Simulation summary

## ZnBaRbF6 (space group Imma)
DFT-r2SCAN results
mean atomic volume: 18.1 A^3/atom

## OsPdBa2O6 (space group C2/m)
DFT-r2SCAN results
mean atomic volume: 14.7 A^3/atom

## Pa6CCl15 (space group I4mm)
r²SCAN+rVV10 results
mean atomic volume: 26.8 A^3/atom

## Au2Ba2SbAs (space group P-6m2)
r²SCAN+rVV10 results
mean atomic volume: 28.9 A^3/atom

## In6GaBi2 (space group Amm2)
r²SCAN+rVV10 results
mean atomic volume: 27.5 A^3/atom

## Zn4NbSc5 (space group P4/mmm)
DFT-r2SCAN results
mean atomic volume: 18.9 A^3/atom

## GaPtCr (space group Cm)
DFT-r2SCAN results
mean atomic volume: 14.6 A^3/atom

## FeNpC2 (space group Amm2)
DFT-r2SCAN results
mean atomic volume: 12.6 A^3/atom

## Al3Ag (space group R-3m)
DFT-r2SCAN results
mean atomic volume: 16.3 A^3/atom

## SnSrS2 (space group Pmn2_1)
r²SCAN+rVV10 results
mean atomic volume: 26.2 A^3/atom

## BiSnPt2Ba (space group P2_1/m)
r²SCAN+rVV10 results
mean atomic volume: 24.9 A^3/atom

## Sc5CuS4 (space group C2/m)
DFT-r2SCAN results
mean atomic volume: 17.9 A^3/atom

## HfCuCsS3 (space group Cmcm)
DFT-r2SCAN results
mean atomic volume: 23.8 A^3/atom

## C12H8F2N2 (space group P2_1/c)
r²SCAN+rVV10 results
mean atomic volume: 9.8 A^3/atom
measured: volume 9.99 Å³/atom (100 K, diffraction)

## Pu3BiK4S8 (space group R-3m)
r²SCAN+rVV10 results
mean atomic volume: 26.8 A^3/atom

## GaInCaBa (space group F-43m)
DFT-r2SCAN results
mean atomic volume: 31.6 A^3/atom